Computed values

crystal  symmetry  system  method  remark  result  experiment
tetragonal Cu₄ZrS₄  I4̄2m  -  r2SCAN meta-GGA  -  shear modulus 36 GPa; Young's modulus 93 GPa  -
monoclinic Y₂Mo₂C₃  C2/m  -  DFT (PBEsol)  -  formation energy -0.42 eV/atom  -
trigonal InSbSe  P3̄m1  -  r²SCANh  -  calculated band gap 0.81 eV  -
NaFeO2  P41212  -  HSE06 hybrid DFT  -  magnetic moment 0.00 μB/atom  NaFeO2 (R-3m): saturation moment per atom = 1.25 μB (in a saturating field, pulsed-field magnetization to 25 T)
BaAg2  P6/mmm  neutral Ba vacancy  r2SCAN meta-GGA  -  change of the net moment by a vacancy 0.00 μB  -
monoclinic Ag₂₄FeP₂₃S₂₄  Cm  -  r2SCAN meta-GGA  -  magnetic moment 0.00 μB/atom  -
Mg24Zn7CrTe32  P-42m  -  r²SCAN+rVV10  the magnetic order is undecided  largest atomic moment 3.64 μB; magnetisation 0.02 T; lead of parallel spins over the best other order 0.0 meV per magnetic atom  -
monoclinic BaBiO₂(NO₃)  Cm  -  r²SCAN+rVV10  -  volume 16.1 Å³/atom  -